{"formula": "GaAlSb2", "sg": "P3m1", "xc": "B3PW91", "theoretical bandgap [eV]": 0.94}
{"formula": "AgAsO₂", "sg": "P4mm, tetragonal", "case": "at 1.5 GPa", "xc": "AM05", "volume [Å³/atom]": 12.7}
{"formula": "ordered ZnS₀.₈Te₀.₂", "sg": "I4̄m2, tetragonal", "case": "+1% biaxial strain in the (001) plane", "xc": "PET-OMAD-S (machine-learned potential)", "strain energy Es [meV/atom]": 1.077, "mean in-plane stress σ∥ (positive = tensile) [GPa]": 0.818}
{"formula": "Ti₂ZrN₃", "sg": "P3̄m1, trigonal", "case": "P3m1 order with 17% unlike pairs", "xc": "DFT-PBE", "average DOS within approximately ±0.4 eV of the Fermi level [states/eV per atom]": 0.376}
{"formula": "Sn₂Mo", "sg": "P6₂22, hexagonal", "xc": "DFT-r2SCAN", "Voigt–Reuss–Hill shear modulus [GPa]": 80.71, "isotropic Young's modulus in the Voigt–Reuss–Hill (VRH) scheme [GPa]": 202.1, "elastic tensor component C11 [GPa]": 235.3, "elastic tensor component C12 [GPa]": 69.90, "elastic tensor component C13 [GPa]": 86.36}
{"formula": "ZrNF", "sg": "F-43m", "xc": "DFT-PBEsol", "remark": "without LO-TO splitting", "top zone-centre optical mode [cm⁻¹]": 521}
{"formula": "10H-ZnS", "sg": "P63mc", "lab value": "volume = 19.76 Å³/atom (10-layer polytype, diffraction)", "xc": "DFT-PBEsol", "volume [Å³/atom]": 19.3}
{"formula": "manganese silicon nitride", "sg": "Pna2₁, orthorhombic", "case": "spins ferromagnetic", "xc": "mBJ", "net magnetization [μ_B/atom]": 1.25}
{"formula": "InGa₅As₆", "sg": "P3m1, trigonal", "xc": "PET-MAD-S 1.6 (machine-learned potential)", "enthalpy of formation [eV atom⁻¹]": -0.42}
{"formula": "NiFe₂", "sg": "P3̄m1, trigonal", "case": "-3.6% biaxial strain in the (0001) plane, other dimensions held", "xc": "DFT (LDA)", "average DOS within approximately ±0.2 eV of the Fermi level [states/eV per atom]": 1.200, "average vF [10⁵ m/s]": 2.721, "spin polarisation near the Fermi level [%]": -66.31, "largest on-site spin moment [μB]": 2.559}
{"formula": "FeRbTe₂", "sg": "C2/c, monoclinic", "case": "+1.5% biaxial strain in the (100) plane, other dimensions held", "xc": "DFT-r2SCAN", "theoretical minimum direct energy gap [eV]": 0.976}
{"formula": "GaCuBTe₄", "sg": "I4̄, tetragonal", "xc": "AM05", "remark": "without LO-TO splitting", "top zone-centre optical mode [cm⁻¹]": 550}
{"formula": "Ti2PtNiSi2", "sg": "P21/m", "case": "+2.25% shear strain between [100] and [010]", "xc": "DFT-PBEsol", "remark": "doubtful: the average over energy may be far from the value at the Fermi level itself, and can even change the other way", "average DOS within approximately ±0.4 eV of the Fermi level [states/eV per atom]": 0.516}
{"formula": "AlIn₃Zn₂O₈", "sg": "R3̄m, rhombohedral", "xc": "PBEsol+U", "harmonic average of the effective mass of holes over crystal directions [m_0]": 1.439}
{"formula": "WTeMo₂O₁₂", "sg": "I4mm, tetragonal", "case": "+2% biaxial strain in the (001) plane", "xc": "DFT-PBE", "strain energy Es [meV/atom]": 16.82, "mean in-plane stress σ∥ (positive = tensile) [GPa]": 9.564}
{"formula": "GaIn₃Se₃S", "sg": "P3m1, trigonal", "xc": "DFT (LDA)", "remark": "doubtful: it includes the strain energy of another functional's geometry", "enthalpy of formation [eV atom⁻¹]": -0.51}
{"formula": "Si", "sg": "Ia-3", "case": "at 1.5 GPa", "lab value": "Si (diamond, Fd-3m) at ambient pressure: highest zone-centre phonon = 521 cm⁻¹ (Raman scattering)", "xc": "WC", "remark": "without LO-TO splitting", "top zone-centre optical mode [cm⁻¹]": 468}
{"formula": "PdCoFe₂", "sg": "P4/mmm, tetragonal", "case": "+1.6% uniaxial strain along [100], other dimensions held", "xc": "DFT-PBE", "average DOS within approximately ±0.2 eV of the Fermi level [states/eV per atom]": 0.712, "average vF [10⁵ m/s]": 3.371, "spin polarisation near the Fermi level [%]": -59.83, "largest on-site spin moment [μB]": 2.894, "strain energy Es [meV/atom]": 2.448, "tension-positive uniaxial stress [GPa]": 4.132}
{"formula": "Zr3Mn", "sg": "P4/mmm", "xc": "DFT-PBE", "density [g/cm^3]": 6.964, "nearest-neighbor distance averaged over all atoms [angstrom]": 2.864, "cell parameter a [angstrom]": 3.237, "c-axis lattice parameter [angstrom]": 7.477, "Zr-site bond distance averaged over the first neighbor shell [angstrom]": 3.157}
{"formula": "PtCu3", "sg": "Pm-3m", "xc": "EAM (force field)", "K0 [GPa]": 163}
{"formula": "AlIn₂P₃", "sg": "Imm2, orthorhombic", "xc": "DFT-PBEsol", "volume [Å³/atom]": 23.6}
{"formula": "ordered In₀.₅Al₀.₅N", "sg": "Cm, monoclinic", "lab value": "In0.5Al0.5N (alloy, wurtzite, P63mc): optical gap = 2.56 eV (film, sputtered on sapphire, degenerate n-type 10^20-10^21 cm-3, Burstein-Moss shifted)", "xc": "HSE06@PBE", "theoretical minimum direct energy gap [eV]": 2.232}
{"formula": "zinc silicon nitride", "sg": "R3m, rhombohedral", "case": "-2% biaxial strain in the (0001) plane", "xc": "DFT-PBE", "strain energy Es [meV/atom]": 10.92, "mean in-plane stress σ∥ (positive = tensile) [GPa]": -8.199}
{"formula": "Ag2H2PCl", "sg": "Amm2", "case": "at 6 GPa", "xc": "DFT (LDA)", "volume [Å³/atom]": 12.5}